Relaxed structures from a DFT study of interstitial As in PbZrO3 (Pbam)

They can include metastable forms and reference structures, such as a clean host or a free molecule. Learned potentials proposed many of the starting structures, and made any amorphous part.

A periodic cell (AsO48Pb16Zr16, net moment 1 μB), relaxed in HSE06:
81
Lattice="-5.9157 0 8.2202 5.9157 0 8.2202 0 11.8259 0" pbc="T T T"
O -0.222 9.002 1.726
O 0.181 2.846 1.891
Zr 1.417 4.512 2.037
Zr -1.434 7.406 2.038
Zr 1.433 10.338 2.135
O 0.005 5.961 2.164
O -0.041 0.002 2.407
As 2.958 0.007 4.14
O -1.503 1.771 4.108
Pb 0.869 1.833 4.102
O 1.612 4.229 4.107
Pb -1.864 4.466 4.097
Pb 1.777 7.376 4.114
O -1.662 7.768 4.108
O 0.894 9.663 4.105
Pb -1.281 10.386 4.107
O -0.038 0.002 5.813
O -2.954 5.915 5.769
O 2.964 5.913 5.922
O 0.014 5.968 6.054
Zr 1.424 10.331 6.083
O -2.952 0.001 6.184
O 2.966 -0.001 6.223
Zr -1.568 1.465 6.219
Zr 1.418 4.508 6.177
Zr -1.435 7.401 6.178
Zr -4.349 10.377 6.22
O 0.177 2.849 6.328
O 3.172 3.086 6.302
O 2.733 8.742 6.295
O -2.778 3.09 6.434
O -3.151 8.738 6.425
O -0.227 9.004 6.486
Pb 4.145 4.348 8.148
O 4.76 1.212 8.186
Pb 1.211 1.513 8.158
O -4.129 4.744 8.222
O 1.786 4.742 8.214
O -1.79 7.101 8.222
O 4.126 7.1 8.214
Pb 1.768 7.491 8.153
Pb 4.699 10.331 8.159
O 1.155 10.623 8.185
O -1.159 1.211 8.253
Pb -4.698 1.512 8.28
Pb -1.771 4.344 8.285
Pb -4.149 7.496 8.288
Pb -1.219 10.332 8.279
O -4.759 10.625 8.252
O 0.219 2.839 9.945
O 3.145 3.099 10.01
O 2.77 8.744 10.009
O -2.741 3.092 10.135
O -3.176 8.752 10.137
O -0.182 8.993 10.111
O -2.964 0.011 10.227
Zr 4.346 1.464 10.215
Zr 1.566 10.375 10.215
O 2.957 0.006 10.252
Zr 1.43 4.437 10.258
Zr -1.421 7.332 10.257
Zr -1.435 1.503 10.356
O -0.012 5.878 10.382
O -2.959 5.921 10.514
O 0.039 0.014 10.624
O 2.956 5.921 10.666
Pb 1.278 1.452 12.324
O -0.896 2.177 12.326
O 1.66 4.072 12.327
Pb -1.781 4.47 12.324
Pb 1.862 7.379 12.332
O -1.613 7.611 12.328
Pb -0.871 10.002 12.327
O 1.501 10.068 12.328
O 0.046 0.018 14.033
Zr -1.427 1.51 14.303
O -0.004 5.883 14.273
Zr 1.434 4.438 14.397
Zr -1.419 7.331 14.399
O -0.186 8.998 14.544
O 0.216 2.844 14.712

A periodic cell (AsO48Pb16Zr16, charge -1), relaxed in HSE06:
81
Lattice="-5.9157 0 8.2202 5.9157 0 8.2202 0 11.8259 0" pbc="T T T"
O -0.224 9.008 1.744
O 0.141 2.888 1.836
Zr 1.404 4.509 2.038
Zr -1.434 7.409 2.035
O 0.006 5.971 2.17
Zr 1.447 10.359 2.152
O -0.03 0.033 2.402
As 2.959 0.004 4.137
O -1.66 1.723 4.108
Pb 0.885 1.802 4.106
O 1.639 4.289 4.109
Pb -1.871 4.452 4.097
Pb 1.796 7.378 4.113
O -1.672 7.795 4.108
O 0.9 9.67 4.105
Pb -1.295 10.372 4.107
O -2.954 5.916 5.746
O -0.028 0.033 5.817
O 2.963 5.913 5.96
O 0.014 5.976 6.051
Zr 1.44 10.353 6.065
O -2.95 0.001 6.246
Zr -1.572 1.474 6.208
Zr 1.406 4.506 6.178
Zr -1.434 7.405 6.181
Zr -4.344 10.369 6.21
O 2.964 0.001 6.259
O 3.161 3.08 6.295
O 2.745 8.751 6.287
O 0.141 2.888 6.38
O -3.145 8.733 6.443
O -2.784 3.096 6.452
O -0.227 9.009 6.467
Pb 4.14 4.338 8.132
Pb 1.772 7.5 8.137
O 4.756 1.212 8.175
Pb 1.196 1.502 8.157
O -4.142 4.744 8.219
O 1.776 4.744 8.218
O -1.78 7.1 8.218
O 4.137 7.1 8.218
Pb 4.715 10.341 8.156
O 1.158 10.626 8.174
O -1.161 1.21 8.264
Pb -4.715 1.507 8.282
Pb -1.778 4.336 8.305
Pb -4.145 7.506 8.302
Pb -1.204 10.342 8.28
O -4.756 10.623 8.263
O 0.217 2.837 9.963
O 3.138 3.103 9.992
O 2.775 8.737 9.992
O -2.757 3.079 10.142
O -3.166 8.756 10.146
O -0.145 8.954 10.057
O -2.961 0.007 10.188
O 2.957 0.006 10.19
Zr 4.342 1.473 10.226
Zr 1.57 10.367 10.226
Zr 1.429 4.434 10.255
Zr -1.409 7.334 10.256
Zr -1.45 1.482 10.375
O -0.009 5.872 10.385
O -2.955 5.915 10.475
O 0.031 11.811 10.62
O 2.957 5.92 10.689
Pb 1.291 1.465 12.326
O -0.902 2.17 12.327
O 1.67 4.046 12.327
Pb -1.801 4.473 12.326
Pb 1.868 7.39 12.331
O -1.639 7.551 12.328
Pb -0.885 10.033 12.327
O 1.659 10.117 12.329
O 0.036 11.814 14.038
Zr -1.443 1.488 14.285
O -0.004 5.875 14.268
Zr 1.434 4.435 14.4
Zr -1.408 7.333 14.399
O -0.148 8.958 14.595
O 0.217 2.839 14.695

A periodic cell (AsO48Pb16Zr16, charge -2, net moment 1 μB), relaxed in HSE06:
81
Lattice="-5.9157 0 8.2202 5.9157 0 8.2202 0 11.8259 0" pbc="T T T"
O -0.19 8.992 1.804
O 0.131 2.898 1.87
Zr 1.401 4.503 2.035
Zr -1.417 7.423 2.029
Zr 1.502 10.406 2.128
O 0 5.962 2.184
O -0.018 0.029 2.384
O -1.66 1.709 4.108
Pb 0.905 1.801 4.109
O 1.662 4.265 4.109
Pb -1.871 4.48 4.107
Pb 1.793 7.402 4.117
O -1.67 7.786 4.109
O 0.976 9.708 4.107
Pb -1.222 10.323 4.112
O -2.955 5.917 5.737
O -0.015 0.031 5.834
O 2.961 5.916 5.956
O 0.006 5.966 6.035
Zr 1.503 10.405 6.089
Zr -1.566 1.476 6.199
Zr 1.403 4.502 6.183
Zr -1.418 7.422 6.189
Zr -4.351 10.368 6.199
O -2.953 0.003 6.275
O 0.13 2.9 6.347
O 3.136 3.066 6.335
O 2.769 8.764 6.32
O -0.196 8.997 6.408
O -2.789 3.095 6.458
O -3.135 8.741 6.457
O 2.965 -0.001 6.631
Pb 4.139 4.31 8.131
Pb 1.776 7.522 8.134
O -1.118 1.217 8.235
O 4.799 1.218 8.203
Pb 1.246 1.444 8.173
O -4.15 4.752 8.217
O 1.766 4.757 8.221
O -1.769 7.087 8.216
O 4.146 7.092 8.22
Pb 4.666 10.397 8.174
O -4.8 10.619 8.234
O 1.118 10.619 8.202
Pb -4.668 1.447 8.266
Pb -1.78 4.318 8.306
Pb -4.143 7.53 8.304
Pb -1.25 10.402 8.261
O -2.962 0.01 9.805
O 0.19 2.846 10.025
O 3.129 3.096 9.977
O 2.782 8.741 9.983
O -2.777 3.07 10.109
O -3.142 8.769 10.108
O -0.134 8.942 10.092
O 2.955 0.007 10.162
Zr 4.349 1.473 10.239
Zr 1.415 4.419 10.248
Zr 1.563 10.365 10.237
Zr -1.506 1.436 10.349
Zr -1.405 7.339 10.254
O -0.004 5.878 10.402
O -2.955 5.915 10.481
O 0.016 11.811 10.604
O 2.956 5.92 10.7
As -2.956 0.005 12.329
Pb 1.219 1.516 12.325
O -0.978 2.133 12.329
O 1.668 4.054 12.328
Pb -1.796 4.449 12.322
Pb 1.868 7.364 12.329
O -1.663 7.574 12.328
Pb -0.909 10.041 12.328
O 1.656 10.13 12.329
O 0.019 11.813 14.052
Zr -1.504 1.435 14.309
O 0 5.882 14.252
Zr 1.415 4.418 14.408
Zr -1.403 7.338 14.403
O 0.185 2.851 14.636
O -0.135 8.944 14.565

A periodic cell (AsO48Pb16Zr16, charge -3), relaxed in HSE06:
81
Lattice="-5.9157 0 8.2202 5.9157 0 8.2202 0 11.8259 0" pbc="T T T"
O 0.017 2.995 1.685
O 0.504 8.32 2.023
Zr 1.355 4.479 2.068
Zr -1.443 7.513 2.059
Zr 1.309 10.34 2.054
O 0.536 0.5 2.224
O -0.164 5.781 2.308
Pb -1.753 4.481 3.93
Pb 1.623 7.443 3.973
O -1.341 1.637 4.106
O 1.651 4.133 4.098
O -1.665 7.696 4.146
O 1.524 10.069 4.098
Pb 1.223 1.432 4.294
Pb -1.536 10.214 4.737
O 0.053 0.02 5.918
O -2.924 5.864 5.93
O 2.966 5.877 5.901
O 2.919 0.054 6.03
O -0.001 5.882 5.999
O -2.966 0.029 6.15
Zr -1.535 1.492 6.206
Zr 1.389 4.429 6.202
Zr -1.446 7.294 6.21
Zr 1.48 10.326 6.172
Zr -4.432 10.357 6.168
O 0.118 2.864 6.281
O 3.135 3.105 6.307
O 2.884 8.797 6.434
O -0.012 8.855 6.36
O -2.823 3.045 6.467
O -2.978 8.855 6.535
Pb 4.492 10.438 7.6
Pb 1.746 7.401 8.115
O -1.158 1.224 8.246
O 4.618 1.219 8.205
Pb -1.885 4.352 8.18
O -4.198 4.733 8.231
O 1.693 4.67 8.246
O -4.693 10.53 8.222
Pb 1.302 1.367 8.323
Pb 4.24 4.28 8.33
O -1.599 7.066 8.255
O 4.22 7.168 8.253
Pb -4.182 7.55 8.3
O 1.399 10.639 8.259
Pb -4.72 1.535 8.408
Pb -1.518 10.232 8.491
O -2.926 8.902 9.885
O -2.894 2.987 9.989
O 3.204 3.147 10.111
O 2.399 8.351 10.128
O 0.203 2.764 10.168
O -0.211 9.074 10.221
O 2.453 0.561 10.332
Zr 4.416 1.337 10.297
Zr -1.555 1.468 10.266
Zr 1.425 4.405 10.287
Zr -1.416 7.344 10.301
As 4.423 10.335 10.278
Zr 1.644 10.366 10.293
O -2.763 11.626 10.319
O -3.05 6.012 10.527
O 0.074 5.956 10.472
O 2.986 5.857 10.682
O -0.031 11.772 10.686
Pb -1.406 10.369 12.021
Pb 1.732 7.354 12.131
Pb 1.228 1.417 12.165
O -1.453 1.792 12.304
O 1.63 4.104 12.342
O -1.691 7.68 12.323
O 1.678 10.104 12.341
Pb -1.876 4.43 12.527
O -0.007 11.805 14.048
O -0.067 5.826 14.208
Zr -1.486 1.508 14.341
Zr 1.407 4.435 14.362
Zr -1.413 7.342 14.355
O -0.003 8.827 14.482
O 0.079 2.905 14.623

A periodic cell (AsO48Pb16Zr16, charge +5), relaxed in DD-RSH-CAM with forces of up to 0.11 eV/Å left:
81
Lattice="-5.9157 0 8.2202 5.9157 0 8.2202 0 11.8259 0" pbc="T T T"
O -0.185 3.251 1.95
O -0.245 5.715 1.947
O -0.15 8.986 1.941
Zr -1.481 7.553 2.06
O 0.104 0.157 2.212
Pb 1.808 7.702 4
O -1.333 1.687 4.116
O 1.734 4.303 4.091
O -1.732 7.562 4.098
O 1.3 10.082 4.102
Pb 1.084 1.521 4.296
Pb -1.124 10.267 4.318
Pb -1.806 4.233 4.574
O 0.037 0.009 5.884
Zr 4.356 1.315 6.141
O 0.185 2.831 6.121
Zr 1.363 4.522 6.127
O -0.024 5.922 6.092
Zr -1.439 7.354 6.14
Zr -4.383 10.377 6.144
O -2.88 11.721 6.135
O 2.928 11.802 6.072
Zr -1.55 1.344 6.175
O -2.775 3.057 6.233
O 3.156 3.065 6.181
O -2.888 5.833 6.153
O 2.679 8.641 6.166
O -3.194 8.704 6.204
O -0.267 9.057 6.166
Zr 1.542 10.37 6.179
O 3.042 5.809 6.343
Pb 4.372 4.402 7.296
Pb -4.868 1.462 7.995
Pb 1.824 7.535 8.1
O 4.662 1.39 8.22
O -1.21 1.591 8.213
Pb 1.209 1.876 8.16
Pb -1.813 4.217 8.151
O 1.492 4.228 8.212
O -4.173 4.367 8.218
O -1.657 7.59 8.22
O 4.165 7.613 8.217
Pb -1.202 10.018 8.22
Pb 4.808 10.115 8.171
O 1.256 10.185 8.215
O -4.68 10.44 8.218
Pb -4.048 7.571 8.306
As 4.477 4.438 9.846
Zr -1.519 1.376 10.228
O 3.281 3.196 10.195
O 3.223 5.637 10.178
O -3.054 6.036 10.213
O -3.161 8.781 10.228
Zr 1.538 10.377 10.244
Zr 4.387 1.297 10.287
O 0.275 2.772 10.306
O -2.723 3.113 10.256
Zr -4.298 4.483 10.269
Zr 1.347 4.474 10.281
O 0.011 5.917 10.323
Zr -1.397 7.329 10.289
O 2.675 8.626 10.279
O -0.271 9.057 10.269
Zr -4.376 10.454 10.272
O 2.889 0.034 10.356
O -2.835 11.737 10.352
O 0.023 11.818 10.562
Pb -1.194 10.266 12.049
Pb 1.134 1.489 12.168
Pb -1.764 4.068 12.202
O -1.297 1.728 12.326
O -1.72 7.569 12.323
O 1.311 10.069 12.326
O 1.7 4.285 12.351
Pb 1.787 7.708 12.394
O 0.148 0.186 14.323
Zr -1.444 7.473 14.346
Zr 1.438 4.524 14.381
O -0.143 5.836 14.53
O -0.199 9.029 14.499
O -0.025 3.042 14.594

A periodic cell (AsO48Pb16Zr16, charge +4, net moment 1 μB), relaxed in DD-RSH-CAM with forces of up to 0.10 eV/Å left:
81
Lattice="-5.9157 0 8.2202 5.9157 0 8.2202 0 11.8259 0" pbc="T T T"
Zr -1.404 7.34 2.048
O 0.239 0.256 2.106
O 0.29 2.748 2.079
Zr 1.449 4.608 2.083
O -0.037 5.889 2.102
O -0.266 9.105 2.053
Zr 1.493 10.2 2.086
Pb -1.809 4.242 4.036
O -1.316 1.696 4.145
O 1.655 4.297 4.141
O -1.634 7.677 4.119
O 1.244 10.114 4.128
Pb -1.163 10.056 4.184
Pb 1.864 7.502 4.296
Pb 1.235 1.658 4.647
O 3.02 5.888 5.97
O 2.893 0.024 6.086
O 0.083 0.088 6.1
O 3.119 3.06 6.13
Zr -4.387 10.28 6.13
Zr -1.513 1.365 6.159
Zr 4.342 1.372 6.154
Zr 1.419 4.584 6.193
O -2.846 5.816 6.22
O 0.059 6.004 6.182
Zr -1.423 7.353 6.15
O 2.701 8.686 6.191
O -0.256 9.063 6.212
Zr 1.516 10.374 6.17
O -2.997 11.816 6.216
O 0.212 2.861 6.255
O -2.832 3.002 6.275
O -3.162 8.706 6.276
Pb -4.5 1.535 7.271
Pb -1.9 4.335 7.98
Pb 4.808 10.176 8.132
O -1.252 1.596 8.235
O 4.492 1.672 8.229
Pb 1.143 1.759 8.215
Pb 4.187 4.031 8.184
O 1.744 4.292 8.239
O -4.224 4.413 8.227
O -1.662 7.505 8.243
Pb -4.041 7.59 8.16
O 4.228 7.561 8.238
O 1.28 10.145 8.235
O -4.681 10.178 8.234
Pb 1.792 7.692 8.257
Pb -1.147 10.043 8.292
As -4.418 1.485 9.909
O -3.105 8.756 10.221
O 2.961 -0.001 10.339
O -3.186 0.185 10.285
Zr -1.372 1.416 10.285
Zr 4.315 1.426 10.306
O -3.132 2.691 10.275
O 0.227 2.816 10.275
O 3.233 3.137 10.312
Zr 1.463 4.559 10.262
Zr -1.41 7.28 10.298
O 2.7 8.701 10.278
O -0.203 8.976 10.278
Zr 1.547 10.416 10.291
O -0.072 11.741 10.293
O -2.868 5.805 10.374
O 0.119 6 10.37
O 2.978 5.947 10.511
Pb 1.797 7.502 12.079
Pb 1.156 1.816 12.203
Pb -1.135 10.059 12.238
O -1.246 1.636 12.327
O 1.693 4.215 12.34
O -1.663 7.645 12.344
O 1.252 10.147 12.329
Pb -1.856 4.33 12.561
O 0.01 5.98 14.33
O 0.109 2.946 14.356
Zr 1.397 4.602 14.376
Zr -1.412 7.369 14.418
O -0.256 9.07 14.423
O 0.038 0.049 14.48

A periodic cell (AsO48Pb16Zr16, charge +3), relaxed in DD-RSH-CAM:
81
Lattice="-5.9157 0 8.2202 5.9157 0 8.2202 0 11.8259 0" pbc="T T T"
O 0.283 2.785 2.006
O 0.093 6.115 2.047
O -0.155 9.073 1.965
Zr -1.451 1.262 2.056
Zr 1.415 4.601 2.072
Zr -1.358 7.559 2.068
O 0.051 11.788 2.258
O -1.253 1.608 4.098
Pb 1.108 1.72 4.1
O 1.696 4.323 4.096
O -1.706 7.564 4.099
Pb 1.789 7.725 4.111
O 1.37 10.072 4.123
Pb -1.063 10.383 4.27
Pb -1.484 4.353 4.888
O 0.044 11.817 5.949
O -0.057 5.88 6.048
O 0.121 2.938 6.051
O -2.864 5.819 6.12
Zr -4.349 10.436 6.149
O -2.842 11.732 6.065
O 3.026 11.815 6.127
Zr -1.529 1.383 6.175
Zr 4.439 1.377 6.174
O -2.798 3.038 6.162
O 3.174 3.101 6.19
Zr 1.473 4.555 6.202
Zr -1.431 7.443 6.159
O -3.175 8.697 6.158
O 2.746 8.712 6.21
O -0.196 9.039 6.195
Zr 1.594 10.458 6.173
O 3.03 5.874 6.342
Pb 4.454 4.435 7.477
Pb 4.857 10.19 8.145
O 4.722 1.384 8.236
O -1.157 1.474 8.209
Pb 1.207 1.877 8.189
O 1.468 4.217 8.222
O -4.24 4.293 8.239
O -1.688 7.61 8.208
Pb 1.885 7.638 8.156
O 4.212 7.595 8.235
Pb -1.106 10.101 8.208
O 1.287 10.242 8.223
O -4.583 10.273 8.215
Pb -4.732 1.868 8.256
Pb -4.122 7.674 8.262
Pb -1.887 4.442 8.449
O -2.888 5.844 10.128
Zr -1.5 1.399 10.24
O 0.248 2.757 10.237
O 3.121 3.054 10.24
O -0.075 5.918 10.243
O -0.248 9.059 10.242
O -2.686 3.096 10.252
As 4.235 4.385 10.269
Zr 1.244 4.505 10.286
O 3.074 5.689 10.259
Zr -1.444 7.409 10.296
O -3.212 8.682 10.264
O 2.696 8.655 10.256
Zr -4.33 10.439 10.284
Zr 1.567 10.391 10.266
O 2.956 11.816 10.344
O -2.849 11.77 10.362
O 0.045 11.814 10.593
Pb 1.17 1.625 12.194
Pb -1.826 4.136 12.198
Pb -1.071 10.362 12.201
O -1.242 1.766 12.336
O 1.457 4.248 12.315
O -1.718 7.529 12.335
O 1.35 10.037 12.328
Pb 1.844 7.713 12.361
O 0.06 0.016 14.167
Zr 1.466 4.513 14.309
Zr -1.41 7.463 14.352
O -0.085 5.853 14.513
O -0.151 9.002 14.485
O 0.074 2.98 14.634

A periodic cell (AsO48Pb16Zr16, charge +2, net moment 1 μB), relaxed in DD-RSH-CAM with forces of up to 0.11 eV/Å left:
81
Lattice="-5.9157 0 8.2202 5.9157 0 8.2202 0 11.8259 0" pbc="T T T"
O -0.171 9.078 1.948
O 0.287 2.766 1.999
Zr -1.449 1.296 2.056
Zr 1.377 4.592 2.07
O 0.111 6.144 2.067
Zr -1.367 7.552 2.064
O 0.042 11.787 2.296
O -1.25 1.654 4.113
Pb 1.115 1.696 4.12
O 1.658 4.316 4.096
O -1.695 7.556 4.109
Pb 1.79 7.706 4.112
O 1.363 10.056 4.123
Pb -1.07 10.399 4.256
Pb -1.471 4.34 4.903
O 0.046 11.81 5.914
O 0.169 2.88 6.139
O 0.013 5.956 6.117
Zr -4.348 10.434 6.146
O -2.832 11.716 6.057
O 3.037 11.795 6.108
Zr -1.531 1.386 6.19
Zr 4.433 1.389 6.165
O -2.844 2.981 6.193
O 3.13 3.05 6.161
Zr 1.474 4.557 6.202
O -2.879 5.835 6.165
Zr -1.42 7.433 6.168
O -3.187 8.696 6.163
O 2.743 8.715 6.222
O -0.203 9.049 6.22
Zr 1.593 10.451 6.173
O 3.009 5.896 6.283
Pb 4.454 4.439 7.486
Pb 1.887 7.601 8.138
Pb 4.853 10.194 8.141
O -1.166 1.423 8.216
O 4.723 1.381 8.229
Pb -4.711 1.871 8.229
Pb 1.22 1.888 8.157
O 1.507 4.25 8.222
O -4.271 4.299 8.237
O -1.704 7.595 8.214
O 4.216 7.558 8.224
Pb -4.123 7.658 8.241
Pb -1.094 10.112 8.216
O -4.594 10.297 8.214
O 1.283 10.29 8.223
Pb -1.894 4.459 8.467
O -2.898 5.825 10.136
Zr -1.493 1.393 10.239
O 0.224 2.784 10.227
O 3.095 3.028 10.238
O -2.697 3.089 10.248
O -0.088 5.912 10.238
O 2.711 8.671 10.247
O -0.231 9.042 10.224
As 4.236 4.387 10.307
Zr 1.261 4.516 10.276
O 3.051 5.724 10.262
Zr -1.444 7.418 10.291
O -3.217 8.682 10.256
Zr -4.338 10.433 10.286
Zr 1.575 10.402 10.266
O -2.864 11.774 10.37
O 2.986 11.806 10.359
O 0.037 11.801 10.587
Pb 1.181 1.695 12.224
Pb -1.848 4.132 12.187
Pb -1.06 10.392 12.237
O -1.25 1.763 12.326
O 1.482 4.244 12.312
O -1.72 7.539 12.328
O 1.344 10.032 12.325
Pb 1.853 7.702 12.357
O 0.043 11.816 14.148
Zr 1.466 4.518 14.31
Zr -1.399 7.448 14.342
O -0.017 5.919 14.446
O -0.164 9.013 14.486
O 0.116 2.929 14.568

A periodic cell (AsO48Pb16Zr16, charge +1), relaxed in DD-RSH-CAM with forces of up to 0.10 eV/Å left:
81
Lattice="-5.9157 0 8.2202 5.9157 0 8.2202 0 11.8259 0" pbc="T T T"
O -0.176 9.035 1.942
O 0.238 2.805 1.976
Zr -1.48 1.317 2.086
Zr 1.37 4.542 2.093
O 0.07 6.067 2.077
Zr -1.388 7.512 2.077
O 0.034 11.811 2.293
O -1.217 1.72 4.119
O 1.635 4.331 4.127
O -1.654 7.518 4.135
Pb 1.766 7.691 4.138
O 1.338 10.032 4.135
Pb 1.122 1.6 4.211
Pb -1.111 10.341 4.317
Pb -1.373 4.317 4.83
O 0.029 11.797 5.862
O -2.857 11.722 6.014
O -2.839 2.963 6.08
O -2.861 5.829 6.115
O 2.991 11.78 6.139
Zr -1.525 1.386 6.212
Zr 4.416 1.351 6.183
O 3.128 3.018 6.151
Zr 1.45 4.534 6.237
Zr -1.393 7.406 6.204
O -3.2 8.691 6.156
O 2.709 8.682 6.231
O -0.241 9.076 6.218
Zr -4.358 10.418 6.153
Zr 1.563 10.409 6.2
O 0.258 2.745 6.255
O 3.022 5.858 6.342
O 0.169 6.115 6.302
Pb 4.484 4.394 7.557
Pb 1.863 7.499 8.122
Pb 4.835 10.146 8.148
O -1.254 1.385 8.223
O 4.706 1.45 8.241
Pb 1.234 1.851 8.229
O 1.537 4.229 8.245
O -4.282 4.252 8.215
O 4.225 7.515 8.233
O -1.73 7.602 8.226
O -4.607 10.294 8.221
O 1.253 10.283 8.239
Pb -4.74 1.824 8.257
Pb -4.124 7.633 8.257
Pb -1.109 10.133 8.325
Pb -1.885 4.397 8.513
O -2.934 5.835 10.081
O 0.107 2.806 10.179
O -0.139 5.893 10.201
O -0.244 9.003 10.235
Zr -1.507 1.365 10.268
O 2.966 2.958 10.296
O -2.747 3.076 10.266
As 4.122 4.373 10.327
Zr 1.209 4.487 10.288
O 2.927 5.769 10.314
Zr -1.481 7.393 10.305
O -3.23 8.682 10.259
O 2.738 8.679 10.292
Zr -4.379 10.422 10.301
Zr 1.586 10.389 10.285
O -2.898 11.748 10.393
O 3.003 11.775 10.357
O -0.03 11.73 10.491
Pb -1.058 10.354 12.221
O -1.286 1.709 12.341
Pb -1.861 4.072 12.278
O 1.39 4.217 12.32
O -1.748 7.512 12.341
O 1.302 10.037 12.332
Pb 1.231 1.795 12.416
Pb 1.864 7.64 12.39
O 0.004 11.771 14.21
Zr 1.491 4.525 14.332
O 0.079 5.999 14.392
Zr -1.387 7.402 14.352
O 0.225 2.792 14.458
O -0.194 9.004 14.506

A periodic cell (AsO48Pb16Zr16, net moment 1 μB), relaxed in DD-RSH-CAM:
81
Lattice="-5.9157 0 8.2202 5.9157 0 8.2202 0 11.8259 0" pbc="T T T"
O -0.246 9.005 1.773
O 0.202 2.853 1.919
Zr 1.409 4.548 2.041
Zr -1.439 7.382 2.035
O -0.001 5.963 2.139
Zr 1.437 10.368 2.125
O -0.042 11.823 2.341
O -1.464 1.759 4.108
Pb 0.885 1.882 4.101
O 1.629 4.239 4.107
Pb -1.898 4.419 4.094
Pb 1.812 7.468 4.113
O -1.668 7.755 4.108
O 0.904 9.697 4.102
Pb -1.26 10.306 4.103
As 2.959 0.007 4.164
O -2.956 5.917 5.798
O -0.042 11.821 5.88
O 2.962 5.915 5.983
O 0.006 5.967 6.078
Zr 1.423 10.356 6.093
O -2.954 0.004 6.177
O 2.963 0.002 6.216
Zr -1.569 1.441 6.202
Zr 1.411 4.544 6.173
Zr -1.44 7.377 6.18
O 2.706 8.737 6.249
Zr -4.348 10.402 6.202
O 0.201 2.853 6.299
O 3.202 3.095 6.255
O -2.76 3.091 6.38
O -3.167 8.74 6.37
O -0.249 9.005 6.436
Pb 4.109 4.256 8.147
O -1.188 1.347 8.249
O 4.733 1.347 8.191
Pb 1.156 1.614 8.164
O -4.139 4.613 8.227
O 1.778 4.611 8.209
O -1.781 7.233 8.226
O 4.135 7.229 8.208
Pb 1.804 7.585 8.151
Pb 4.755 10.23 8.165
O -4.73 10.492 8.248
O 1.183 10.487 8.19
Pb -4.752 1.613 8.275
Pb -1.807 4.25 8.287
Pb -4.114 7.591 8.288
Pb -1.164 10.228 8.274
O 0.243 2.836 9.995
O 3.162 3.098 10.065
O 2.753 8.744 10.062
O -0.204 8.987 10.138
O -2.963 0.01 10.244
Zr 4.346 1.44 10.232
O -2.714 3.098 10.183
O -3.203 8.745 10.183
Zr 1.566 10.399 10.232
O 2.956 0.006 10.258
Zr -1.44 1.472 10.345
Zr 1.435 4.461 10.254
Zr -1.414 7.295 10.261
O -0.005 5.877 10.357
O -2.959 5.92 10.453
O 0.041 0.019 10.56
O 2.957 5.92 10.636
Pb 1.257 1.532 12.319
O -0.905 2.143 12.324
O 1.665 4.085 12.327
Pb -1.816 4.377 12.322
Pb 1.894 7.426 12.334
O -1.63 7.601 12.328
Pb -0.888 9.956 12.327
O 1.462 10.08 12.328
O 0.047 0.023 14.098
Zr -1.425 1.486 14.314
O 0.001 5.88 14.297
Zr 1.44 4.461 14.399
Zr -1.412 7.293 14.394
O -0.207 8.991 14.515
O 0.241 2.84 14.662

A periodic cell (AsO48Pb16Zr16, charge -1), relaxed in DD-RSH-CAM with forces of up to 0.29 eV/Å left:
81
Lattice="-5.9157 0 8.2202 5.9157 0 8.2202 0 11.8259 0" pbc="T T T"
O -0.252 9.014 1.791
O 0.164 2.892 1.854
Zr 1.398 4.544 2.042
Zr -1.44 7.388 2.03
O -0.004 5.971 2.143
Zr 1.452 10.384 2.144
O -0.027 0.034 2.346
As 2.952 0.018 4.147
O -1.62 1.719 4.109
Pb 0.891 1.838 4.106
O 1.655 4.299 4.108
Pb -1.896 4.402 4.092
Pb 1.825 7.462 4.115
O -1.681 7.776 4.108
O 0.904 9.7 4.104
Pb -1.278 10.286 4.106
O -2.956 5.918 5.776
O -0.026 0.033 5.874
O 2.962 5.914 6.012
O 0.003 5.975 6.077
Zr 1.442 10.377 6.073
O -2.953 0.002 6.235
O 2.964 0.002 6.245
Zr -1.58 1.45 6.198
O 3.187 3.088 6.249
Zr 1.4 4.541 6.173
Zr -1.44 7.383 6.186
O 2.721 8.745 6.24
Zr -4.337 10.393 6.196
O 0.166 2.89 6.362
O -2.763 3.102 6.4
O -3.164 8.728 6.391
O -0.253 9.015 6.419
Pb 4.11 4.246 8.126
Pb 1.803 7.595 8.129
O 4.729 1.34 8.175
Pb 1.141 1.607 8.164
O -4.143 4.627 8.222
O 1.775 4.627 8.214
O -1.778 7.216 8.221
O 4.138 7.215 8.214
Pb 4.77 10.236 8.162
O 1.187 10.496 8.174
O -1.189 1.338 8.265
Pb -4.768 1.611 8.276
Pb -1.809 4.242 8.312
Pb -4.115 7.602 8.308
Pb -1.149 10.236 8.274
O -4.727 10.495 8.263
O 0.247 2.829 10.012
O 3.159 3.109 10.046
O 2.755 8.732 10.042
O -0.168 8.948 10.07
O -2.961 0.007 10.204
O 2.957 0.006 10.201
Zr 4.336 1.448 10.237
O -2.731 3.087 10.19
Zr 1.435 4.455 10.249
O -3.19 8.75 10.192
Zr 1.576 10.391 10.239
Zr -1.404 7.3 10.261
Zr -1.455 1.456 10.366
O -2.955 5.915 10.423
O -0.001 5.87 10.359
O 0.027 11.809 10.566
O 2.957 5.92 10.66
Pb 1.274 1.551 12.323
O -0.906 2.14 12.326
O 1.678 4.065 12.327
Pb -1.832 4.387 12.324
Pb 1.892 7.445 12.332
O -1.657 7.539 12.328
Pb -0.884 9.991 12.327
O 1.625 10.121 12.328
O 0.032 11.811 14.093
Zr -1.445 1.466 14.293
O 0.003 5.872 14.294
Zr 1.44 4.455 14.405
Zr -1.402 7.298 14.394
O 0.245 2.831 14.646
O -0.17 8.951 14.58
